Simulation summary

Y$_{3}$PdZn$_{2}$ (P4/mmm), uniaxial [001] strain of +1.2% | r2SCAN | theoretical electronic band gap 0.00 eV
Ag$_{2}$HfS$_{2}$Se (C2/m), uniaxial [010] strain of +1% | r2SCAN | theoretical lowest direct band-gap energy E$_{dir}$ 1.510 eV
Au9AlSn2 (P4/mmm) | r2SCAN | average volume per atom 18.3 Å³ per atom
VMnCo6 (P-6m2) | WC | density of states within about 0.2 eV of the Fermi energy 1.248 states/eV per atom
SrNi$_{3}$O$_{4}$ (Pm$\bar{3}$n) | CHGNet 0.3.0 (machine-learned potential) | incompressibility 135 GPa
FeCo$_{7}$ (Pmmm) | rMS-RPBEl | magnetic moment per atom 1.88 μ_B/atom
Au3InSn2 (P6/mmm) | HSE06 (remark: doubtful: it includes the strain energy of another functional's geometry) | formation energy 0.00 eV/atom
Mo$_{2}$IrCo$_{2}$Pt$_{3}$ (Pmm2) | optB86b-vdW | theoretical electronic band gap 0.00 eV
Sr$_{2}$ScIn$_{3}$O$_{8}$ (R$\bar{3}$m) | mTASK | theoretical electronic band gap 4.13 eV
CrCo$_{2}$ (Cm), pressure: 4 GPa | PBEsol | density of states within about 0.2 eV of the Fermi energy 1.288 states/eV per atom | spin polarisation near the Fermi level 3.83 % | maximum local spin moment 0.418 μ_B
MnPtNi2 (P4/mmm), on the lattice of MnPtPd2 | HSE03 | theoretical electronic band gap 0.00 eV
Sn$_{2}$GePb (P$\bar{6}$m2), biaxially strained by +0.8% in the (10$\bar{1}$0) plane | HSE06 | theoretical electronic band gap 0.00 eV
Sn$_{7}$S$_{5}$SeTe (R3m) | r2SCAN (remark: doubtful: the gap is so narrow that the bands may be inverted) | direction-averaged hole mass m$_{h}$ (harmonic mean) 0.224 m_0
In$_{3}$Au$_{2}$Co$_{2}$Sb$_{3}$ (P3m1) | HSEsol | density of states within about 0.2 eV of the Fermi energy 0.353 states/eV per atom
Sc$_{2}$MnCdC (P4/mmm) | LDA | magnetic moment per atom 0.00 μ_B/atom
C$_{26}$H$_{12}$Cl$_{4}$GaSe$_{14}$ (P2$_{1}$/m), in the unit cell of C$_{26}$H$_{12}$Cl$_{4}$GaS$_{14}$ | PBEsol+D3(BJ) | density of states within about 0.4 eV of the Fermi energy 0.051 states/eV per atom
TiWO$_{4}$ (C2/m), in the unit cell of TiVO$_{4}$ | PBEsol+DMFT | long-time d-shell moment in the paramagnet (maximum over sites) 0.116 μ_B | maximum short-time (τ = 0) d-shell moment 1.277 μ_B | mass enhancement factor 1.096
KAgGe$_{2}$H$_{6}$ (Pm) | HSE06 | formation energy 0.07 eV/atom
PdFeO2 (R-3m), on the lattice of PdCoO2 | AM05 | magnetic moment per atom 0.27 μ_B/atom
C$_{6}$H$_{6}$Br$_{2}$As$_{2}$O (P$\bar{1}$) | SOGGA11 (remark: doubtful) | direction-averaged hole mass m$_{h}$ (harmonic mean) 3.197 m_0
higher manganese silicide Mn$_{4}$Si$_{7}$ | HSE06 | theoretical lowest direct band-gap energy E$_{dir}$ 1.512 eV [measured: Mn4Si7 (P-4c2): smallest direct gap 0.9 eV (film, optical absorption)]
CoFe5 (Amm2) | HSE03 | density of states within about 0.2 eV of the Fermi energy 0.537 states/eV per atom | spin polarisation near the Fermi level -61.56 % | maximum local spin moment 2.952 μ_B
C$_{16}$H$_{6}$F$_{4}$N$_{2}$O$_{2}$ (P2$_{1}$/c), pressure: 2 GPa | optPBE-vdW | average volume per atom 9.4 Å³ per atom [measured: C16H6F4N2O2 (P21/c) at ambient pressure: volume 10.29 Å³/atom (100 K, diffraction)]
beta-MgMoO4 (C2/m), +4.5% uniaxial strain along [100] | PBEsol | average volume per atom 13.6 Å³ per atom [measured: unstrained MgMoO4 (C2/m): volume 13.23 Å³/atom (293 K, diffraction)]